First-principles data

r2SCAN run on NiAs-type nickel monotelluride (space group #194) finished: intrinsic resistivity at 300 K = 19.4 μΩ·cm
PET-OMat-S (machine-learned potential) run on cubic cadmium difluoride, fixed CaF₂ cell finished: wavenumber of the lowest-lying optical phonon at the Brillouin zone centre (negative if imaginary) = 189.1 cm^-1
PBEsol run on trigonal SrGaSnH (space group #156) finished: bulk modulus B_0 = 44 GPa
PBEsol run on B2 ruthenium monoaluminide, +1.6% strain along the [110] axis, no transverse cell relaxation finished: average nearest-neighbor distance ⟨d_NN⟩ = 2.577 Å, minimum first-shell distance around Al = 2.577 Å, distance from Al to its farthest first-shell neighbor = 2.605 Å
MEAM (force field) run on B11 ZrAg (space group P4/nmm), +3.6% uniaxial strain along [110] finished: volume = 20.3 A^3/atom; vs experiment: unstrained ZrAg (P4/nmm): volume = 19.85 Å³/atom (diffraction)
r2SCAN run on 3C-carborundum (space group #216), at 5 gigapascals finished: volume = 10.2 A^3/atom; vs experiment: SiC (F-43m) at ambient pressure: volume = 10.35 Å³/atom (diffraction)
PBEsol+SOC run on hexagonal Mo₂AsSb (space group #187) finished: D(E) averaged from about 0.2 eV below to about 0.2 eV above E_F = 0.561 states/eV per atom, Fermi-surface average of v_F = 4.713 10⁵ m/s
PBEsol run on ScInN2 (space group P3m1) finished: wavenumber of the lowest-lying optical phonon at the Brillouin zone centre (negative if imaginary) = 77.95 cm^-1